PET-OMat-S (machine-learned potential) gives TaW2N3 (I4/mmm) (remark: without LO-TO splitting) a highest phonon wavenumber at q = 0 (without LO–TO splitting) of 641 cm^-1.

PBEsol predicts that B4 magnesium oxide ([11-20] axis strained uniaxially by -0.8%) (remark: without LO-TO splitting) has a highest phonon wavenumber at q = 0 (without LO–TO splitting) of 528 cm^-1. In experiments on unstrained MgO (rocksalt, Fm-3m), the highest zone-centre phonon is 396 cm⁻¹ (single crystal, 300 K, infrared spectroscopic ellipsometry).

PBEsol predicts that As2MgNa2Zn (P-4m2) (remark: without LO-TO splitting) has a highest phonon wavenumber at q = 0 (without LO–TO splitting) of 305 cm^-1.

r2SCAN predicts that beta-AuCd (remark: without LO-TO splitting) has a highest phonon wavenumber at q = 0 (without LO–TO splitting) of 113 cm^-1.